Simulation summary

At the GGA-PBEsol level, MgScCu2 (space group Fm-3m, cubic) (+2% biaxial strain in (111), no Poisson relaxation) shows a calculated E_gap of 0.00 eV.
According to HSEsol+SOC, Hf2V3Pt (space group R-3m, rhombohedral) (+1.5% uniaxial deformation along [0001], cell otherwise fixed) has a calculated E_gap of 0.00 eV.
At the PBE0 level, InGaAl2P4 (space group Cm, monoclinic) ((001) biaxial strain, ε = -4.5%) shows a calculated E_gap of 2.33 eV.
According to vdW-DF2, Cd3MgSeTe3 (space group R3m) (remark: doubtful: the gap is so narrow that the bands may be crossed or inverted) has a calculated E_gap of 0.07 eV.
At the HSE level, IrCu2 (space group Immm) shows a calculated E_gap of 0.00 eV.
At the revPBE0 level, ordered W0.5Mo0.5S2 (space group P-6m2, hexagonal) (-3% uniaxial strain parallel to [11-20]) shows a calculated E_gap of 2.16 eV. Experiment gives unstrained W0.5Mo0.5S2 (alloy, P63/mmc) a band gap of 1.4 eV (photoluminescence at ambient conditions).
According to GLLB-SC, GeS2 (space group P41212) has a calculated E_gap of 3.25 eV. When GeS2 (phase not stated) is measured, the band gap is 3.4 eV.
At the r²SCAN+rVV10 level, ordered SnS0.2Te0.8 (space group R-3m, rhombohedral) shows a calculated E_gap of 0.00 eV.
According to DD-r²SCANH+SOC, RbLiTiF6 (space group P312, trigonal) has a calculated E_gap of 11.30 eV.
According to GW (G₀W₀@HSE06), B5N3PAs (space group Imm2, orthorhombic) (sheared by +1.5% between the [001] and [100] axes) has a calculated E_gap of 1.61 eV.
According to LDA, LiSe8 (space group P-1, triclinic) has a calculated E_gap of 0.00 eV.
At the PBEsol0+SOC level, Sr2ScTaO6 (space group I4/m, tetragonal) shows a calculated E_gap of 5.72 eV.
At the GGA-PBEsol level, HfTi2SiC4 (space group P3m1) (+1.6% biaxial strain in the (0001) plane) shows a calculated E_gap of 0.72 eV.
According to GGA-PBEsol, NiAlGe (space group F-43m) (+2.4% uniaxial strain along [110]) has a calculated E_gap of 0.00 eV.
According to HSE, HfTi2Pt4Sb4 (space group I-42m) has a calculated E_gap of 1.55 eV.
At the HSE level, ZrSiO4 (space group I41/amd, tetragonal) (+4.5% biaxial strain in (110), no Poisson relaxation) shows a calculated E_gap of 5.86 eV. When unstrained ZrSiO4 (body-centred tetragonal, I41/amd) is measured, the band gap is 6.5 eV (approximate).
According to LDA, C40 MoSi2 (remark: doubtful: the gap is so narrow that the bands may be crossed or inverted) has a calculated E_gap of 0.03 eV.
According to r²SCAN, In2AlGaTe6 (space group P1, triclinic) has a calculated E_gap of 1.20 eV.
According to r²SCAN, B2AsSb (space group P-4m2, tetragonal) (sheared by +4.5% between the [100] and [001] axes) has a calculated E_gap of 0.80 eV.
At the r²SCAN level, HgGeF6 (space group R-3, rhombohedral) shows a calculated E_gap of 3.44 eV.
According to LDA, LuMnNO (space group P4/mmm, tetragonal) (remark: not the ground state) has a calculated E_gap of 0.00 eV.
According to HSE, CsLiTeCl6 (space group P312, trigonal) (at 6 GPa) has a calculated E_gap of 2.99 eV.
According to HISS, La2GaFeO6 (space group R-3, rhombohedral) (remark: not the ground state) has a calculated E_gap of 4.34 eV.
At the r²SCAN level, AgAlSe2 (space group R-3m, rhombohedral) shows a calculated E_gap of 1.35 eV. In experiments on AgAlSe2 (I-42d), the band gap is 2.55 eV.
At the HSE level, FeCd2 (space group Cmcm) shows a calculated E_gap of 0.00 eV.
According to HSE, BaLaIn2 (space group P4/mmm) has a calculated E_gap of 0.00 eV.
At the DD-r²SCANH level, In4AlGaN6 (space group Pm, monoclinic) (-1% uniaxial strain parallel to [100]) shows a calculated E_gap of 1.49 eV.
At the HISS level, WReS3Te (space group P3m1) (+1.12% shear strain between [0001] and [1-100]) shows a calculated E_gap of 0.00 eV.
According to HSEsol, CsPtH2 (space group Cmcm, orthorhombic) (using the FrPtH2 cell parameters) has a calculated E_gap of 0.00 eV.
At the r²SCAN+D3(BJ) level, WSSe (space group R3m, rhombohedral) (+1.5% biaxial strain in (0001), no Poisson relaxation) shows a calculated E_gap of 0.94 eV. Measurements on WSSe (R3m) find an optical gap of 1.77 eV (film, 1 layer, 295 K, micro-photoluminescence peak).
According to r²SCAN, Mg4GeSe3S2 (space group Cm, monoclinic) has a calculated E_gap of 1.29 eV.
According to BLYP+SOC, Fe2PtPd (space group P4/mmm) (+1.6% biaxial strain in the (001) plane) has a calculated E_gap of 0.00 eV.